Simulation summary

zinc-blende CdSe [F-43m], +1.5% uniaxial strain along [111] / r2SCAN / directionally averaged hole effective mass (harmonic mean): 0.234 m_0 / ΔE vs. the undeformed cell: 1.064 meV per atom / tension-positive uniaxial stress: 0.903 GPa [measured: unstrained CdSe (P63mc): hole mass = 0.6 m_e]
monoclinic C5H5ClIAs [P21/m], at 3 GPa / TASK (remark: doubtful) / directionally averaged hole effective mass (harmonic mean): 3.981 m_0
BaLaNO [R3m] / PBEsol+D3(BJ) / directionally averaged hole effective mass (harmonic mean): 1.080 m_0
orthorhombic cesium copper germanide (Cs3CuGe4) [Pmmn] / PBEsol / directionally averaged hole effective mass (harmonic mean): 0.430 m_0 / VRH shear modulus G: 9.68 GPa / Hill-averaged Young's modulus: 24.69 GPa / isotropic Poisson ratio (VRH): 0.276 / speed of sound (longitudinal, polycrystalline): 2.611 km/s
tetragonal tantalum oxide (TaO2) [I41/a], +1.5% shear strain between [110] and [001] / PBEsol / directionally averaged hole effective mass (harmonic mean): 1.629 m_0 / ΔE vs. the undeformed cell: 0.781 meV per atom / τ: 1.400 GPa
orthorhombic Se [Pnnm] / rev-vdW-DF2 / directionally averaged hole effective mass (harmonic mean): 1.109 m_0 [measured: Se (trigonal, P3121): hole mass = 1.4 m_e (density-of-states)]
Zn4S2SeTe [P3m1] / PBEsol / directionally averaged hole effective mass (harmonic mean): 0.250 m_0 / VRH shear modulus G: 28.60 GPa / Hill-averaged Young's modulus: 75.00 GPa / elastic stiffness coefficient c11: 106.6 GPa / elastic stiffness coefficient c12: 49.07 GPa
tellurite (TeO2), at 8 GPa / rev-vdW-DF2 / directionally averaged hole effective mass (harmonic mean): 0.687 m_0
tetragonal SrCuSF [P4/nmm] / PBEsol (remark: doubtful) / directionally averaged hole effective mass (harmonic mean): 0.849 m_0
monoclinic beryllium copper gallium telluride (BeCuGaTe3) [Cc] / PBEsol / directionally averaged hole effective mass (harmonic mean): 0.220 m_0
monoclinic C6H4BClF3NO2 [C2/c] / r²SCAN+D3(BJ)-ATM / directionally averaged hole effective mass (harmonic mean): 6.554 m_0
CsCl-type BaS, at 6 GPa / HSE06 (remark: doubtful) / directionally averaged hole effective mass (harmonic mean): 0.441 m_0
MgZn4Se4Te [Imm2], -3.6% biaxial strain in the (001) plane, other dimensions held / PBEsol (remark: doubtful) / directionally averaged hole effective mass (harmonic mean): 0.291 m_0
rhombohedral LiCdSeH [R-3m] / TASK / directionally averaged hole effective mass (harmonic mean): 0.837 m_0
hexagonal tungsten selenide (WSe2) [P-6m2], +1.5% biaxial strain in the (0001) plane / TM / directionally averaged hole effective mass (harmonic mean): 0.890 m_0 [measured: WSe2 (monolayer, P63/mmc): hole mass = 0.45 m_e (monolayer, temperature dependence of Shubnikov-de Haas oscillation amplitude)]
monoclinic C6N6O3 [P21], at 2 GPa / MS0 (remark: doubtful) / directionally averaged hole effective mass (harmonic mean): 3.584 m_0
C6H10S6 [C2], at 6 GPa / r²SCAN+D3(BJ) / directionally averaged hole effective mass (harmonic mean): 2.921 m_0
cubic francium palladium fluoride (Fr2PdF6) [Fm-3m] / r²SCAN+SOC (remark: doubtful) / directionally averaged hole effective mass (harmonic mean): 2.751 m_0
orthorhombic ordered Ga0.25Sc0.75N [Imm2] / PBEsol / directionally averaged hole effective mass (harmonic mean): 0.377 m_0
Ca4H6BrCl [C2/m], +3% uniaxial strain along [010], other dimensions held / PBEsol / directionally averaged hole effective mass (harmonic mean): 0.210 m_0 / ΔE vs. the undeformed cell: 2.738 meV per atom / tension-positive uniaxial stress: 2.571 GPa
Mg6GeO8 [Fm-3m], +1.6% biaxial strain in the (001) plane / r2SCAN (remark: doubtful) / directionally averaged hole effective mass (harmonic mean): 1.281 m_0
cubic ordered RbMg0.5Cd0.5F3 [Fm-3m], +2% biaxial strain in the (001) plane / HSE06 (remark: doubtful: two programs disagree under PBEsol) / directionally averaged hole effective mass (harmonic mean): 7.661 m_0
tetragonal IrSi4O10 [P4/ncc] / r²SCAN+D3(BJ) / directionally averaged hole effective mass (harmonic mean): 3.463 m_0
MnGeF6 [P-1] / HSE06 (remark: doubtful) / directionally averaged hole effective mass (harmonic mean): 2.785 m_0
monoclinic C2As2F12N2Te4 [P21/c], at 2 GPa / LDA (remark: doubtful) / directionally averaged hole effective mass (harmonic mean): 2.604 m_0
monoclinic ZrGe2Si3N8 [Cc] / HSE06 (remark: doubtful) / directionally averaged hole effective mass (harmonic mean): 1.798 m_0
monoclinic indium gallium aluminum selenide (InGaAl4Se6) [Cm] / SCAN+rVV10 / directionally averaged hole effective mass (harmonic mean): 1.353 m_0
tetragonal Zr4O4TeS3 [I4mm] / r²SCAN+D3(BJ) / directionally averaged hole effective mass (harmonic mean): 0.553 m_0 / median photon energy hν for optical transitions: 5.151 eV
brannerite-type ZnV2O6 / r2SCAN (remark: doubtful) / directionally averaged hole effective mass (harmonic mean): 1.258 m_0
hexagonal PtSSe [P63mc] / r²SCAN+rVV10 / directionally averaged hole effective mass (harmonic mean): 1.123 m_0 / VRH shear modulus G: 28.29 GPa / Hill-averaged Young's modulus: 71.14 GPa / elastic stiffness coefficient c11: 168.2 GPa / elastic stiffness coefficient c12: 60.18 GPa
monoclinic C2H6Hg [P21/c], at 1 GPa / MS0 (remark: doubtful) / directionally averaged hole effective mass (harmonic mean): 2.846 m_0
orthorhombic AlAsO4 [C2221], -3% biaxial strain in the (001) plane / PBEsol / directionally averaged hole effective mass (harmonic mean): 2.590 m_0 / ΔE vs. the undeformed cell: 4.246 meV per atom / average of the two in-plane principal stresses (tension taken as positive): -1.189 GPa